Simulation summary

When CsHoZnTe3 (Cmcm) is calculated with GGA-PBE, the formation energy is -1.10 eV/atom.
We ran vdW-DF-cx on InAs and found that its lattice constant a is 6.100 Å. When InAs (F-43m) is measured, a = 6.058 Å (cubic).
We ran r²SCAN+D4 on Ba(IO3)2·H2O (C2/c) and found that its volume is 14.7 Å³/atom. When it is measured, the volume is 14.91 Å³/atom (diffraction).
When Bi3O4Cl (C2/c) is calculated with GGA-PBE, the formation energy is -1.23 eV/atom.